When SnHg2STe2 (C2/m) (on the lattice of SnPb2STe2) is calculated with MS0, the average DOS within approximately ±0.4 eV of the Fermi level is 0.350 states/eV per atom.
When Pt3Al (Pmmn) is calculated with DFT (r2SCAN), the formation energy is -0.60 eV per atom. Measurements on Pt3Al (P4/mbm) find a formation enthalpy of -280 kJ/mol (quoted from the de Boer 1988 and Pretorius 1991 compilations).
When Cd2Hg3S2Se3 (Cm) (-3.6% biaxial strain in the (100) plane) is calculated with DFT-PBEsol, the mean atomic volume is 26.4 Å^3/atom.
When PbSnZnSe3 (I4mm) is calculated with BLYP (remark: doubtful: the average over energy may be far from the value at the Fermi level itself, and can even change the other way), the average DOS within approximately ±0.2 eV of the Fermi level is 0.136 states/eV per atom.
When CoPt4 (I4/mmm) (↑↓↑↓ spin stacking of (110) planes) is calculated with DFT (r2SCAN), the average DOS within approximately ±0.4 eV of the Fermi level is 1.193 states/eV per atom and the max. atomic spin moment m_s is 2.027 μB.
When molybdenum tetraboride (MoB4) (Immm) is calculated with N12, the formation energy is -0.27 eV per atom.
We ran vdW-DF2 on P2Te3 (P-3m1) (cell parameters taken from As2Te3) and found that its bulk modulus B_0 is 13 GPa.
When L21 TaCo2Al (biaxially strained by +1% in the (001) plane) is calculated with PET-OMat-S (machine-learned potential), the energy relative to the unstrained structure is 2.577 meV per atom and the mean biaxial stress (tension positive) is 3.237 GPa.
We ran DFT (r2SCAN) on CdSr2RhO5 (Immm) (biaxially strained by -2.25% in the (001) plane) and found that its average DOS within approximately ±0.2 eV of the Fermi level is 0.200 states/eV per atom, its energy relative to the unstrained structure is 12.70 meV per atom and its mean biaxial stress (tension positive) is -6.543 GPa.
When Fe8Li3ZnGe4 (I4/mmm) is calculated with DFT (r2SCAN) (remark: doubtful: it relaxed to a cell whose proportions differ from the given one's by over 8%), the average DOS within approximately ±0.4 eV of the Fermi level is 0.489 states/eV per atom, the degree of spin polarisation around E_F is -38.49 %, the Hill-averaged shear modulus G_H is 25.58 GPa, the Hill-averaged Young's modulus is 67.65 GPa, the elastic constant C11 is 89.53 GPa and the elastic constant C12 is 79.29 GPa.
When Nb2Ru5Co (Pmmm) is calculated with PET-OMat-S (machine-learned potential), the Hill-averaged shear modulus G_H is 112.9 GPa, the Hill-averaged Young's modulus is 294.1 GPa, the Voigt-Reuss-Hill Poisson ratio ν_VRH is 0.303, the longitudinal wave velocity of the polycrystalline aggregate is 6.079 km/s, the transverse acoustic velocity v_T in polycrystalline form is 3.232 km/s and the Debye temperature Θ_D from the average sound velocity is 441.9 K.
When FeCo3Zn4 (P4/mmm) is calculated with SevenNet-l3i5 (machine-learned potential), the bulk modulus B_0 is 146 GPa.
When Ni5Cu (P-6m2) (biaxially strained by +1.5% in the (0001) plane) is calculated with hybrid DFT (HSE06), the average DOS within approximately ±0.2 eV of the Fermi level is 0.303 states/eV per atom, the degree of spin polarisation around E_F is -24.90 % and the max. atomic spin moment m_s is 1.059 μB.
When La3Cu (Imm2) is calculated with PET-OMat-S (machine-learned potential), the ΔE relative to Pnma is 43.04 meV per atom.
We ran hybrid DFT (HSE06) on CdCr2VO6 (R3) (+3% strain applied along the [11-20] axis) and found that its calculated band gap is 2.37 eV.
We ran r2SCAN+D3(BJ) on ZrMo2O8 (P-3m1) (+2% uniaxial strain along [1-100]) (remark: doubtful: it relaxed to a cell whose proportions differ from the given one's by over 8%) and found that its calculated direct band gap is 3.596 eV.
When C22H8S6 (P-1) (under 0.5 GPa pressure) is calculated with r2SCAN+D3(BJ), the first-shell H bond distance (max.) is 1.083 angstrom and the volume change is -3.292 %.
We ran r2SCAN+D3(BJ) on C18H10S4 (P-1) and found that its electron band mass is 0.78 m_0.
We ran HSEsol on CaIrPb2 (Cmcm) (biaxially strained by -2% in the (001) plane) and found that its average DOS within approximately ±0.2 eV of the Fermi level is 0.365 states/eV per atom, its energy relative to the unstrained structure is 5.034 meV per atom and its mean biaxial stress (tension positive) is -1.860 GPa.
When ZrPd2Ga (P6_3/mmc) is calculated with PET-MAD-S 1.6 (machine-learned potential), the bulk modulus B_0 is 150 GPa.
When BaSP2O8 (C2/m) is calculated with DFT (r2SCAN) (remark: doubtful), the directional harmonic mean hole mass ⟨1/m_h*⟩⁻¹ is 2.401 m_0.
We ran MACE-MPA-0 (machine-learned potential) on Hf3RhMn2Al3 (P-62m) (remark: doubtful: it relaxed to a cell whose proportions differ from the given one's by over 8%; without LO-TO splitting) and found that its highest Γ-point phonon frequency is 304 cm^-1.
We ran GW (G0W0 from r2SCAN) on C20H24N4O10 (P-1) (under 1.5 GPa pressure) and found that its calculated direct band gap is 4.172 eV.
We ran SOGGA11 on NaICl2 (P63/mmc) (remark: without LO-TO splitting) and found that its highest Γ-point phonon frequency is 294 cm^-1.
When HfTaNb2Ni4Si8 (I4mm) (spins ferromagnetic) is calculated with OFR2 (remark: doubtful: it includes the strain energy of another functional's geometry), the formation energy is -0.56 eV per atom.
We ran BLYP on Ba8InN4 (R-3m) (on the lattice of Sr8InN4) and found that its calculated band gap is 0.00 eV.
We ran DFT-PBEsol on MgMnRu4Ga2 (P4/mmm) (under 7.5 GPa pressure) and found that its lattice parameter a is 4.171 angstrom, its unit-cell parameter c is 5.964 angstrom, its theoretical density is 9.969 g cm⁻³, its avg. NN distance r_NN is 2.548 angstrom, its shortest bond length from Mg to its first coordination sphere is 2.597 angstrom and its first-shell Mg bond distance (max.) is 2.597 angstrom.
We ran rigid-ion Morse (force field) on Ca2SnO4 (I4/mmm) (at 16 GPa) and found that its elastic constant C44 is 43.76 GPa, its Voigt-Reuss-Hill Poisson ratio ν_VRH is 0.336, its longitudinal wave velocity of the polycrystalline aggregate is 7.762 km/s, its transverse acoustic velocity v_T in polycrystalline form is 3.859 km/s and its Debye temperature Θ_D from the average sound velocity is 556.9 K.
When Sc3Co4Hg (R-3m) is calculated with SevenNet-0 (machine-learned potential) (remark: without LO-TO splitting), the highest Γ-point phonon frequency is 233 cm^-1.
We ran PBE0@PBE on CuAu-ordered InGaP2 (P-4m2) (+1.2% biaxial strain in the (001) plane) and found that its calculated band gap is 2.36 eV. When unstrained Ga0.5In0.5P (alloy, F-43m) is measured, the band gap is 1.9 eV (298 K, direct, random alloy (disordered Ga/In)).
When Fe7Pt (Cmmm) (biaxially strained by +2% in the (010) plane) is calculated with SCAN, the net magnetization is 2.37 μB per atom.
We ran r2SCAN+D3(BJ) on ZrSn3Se8 (Cm) and found that its average DOS within approximately ±0.4 eV of the Fermi level is 0.257 states/eV per atom.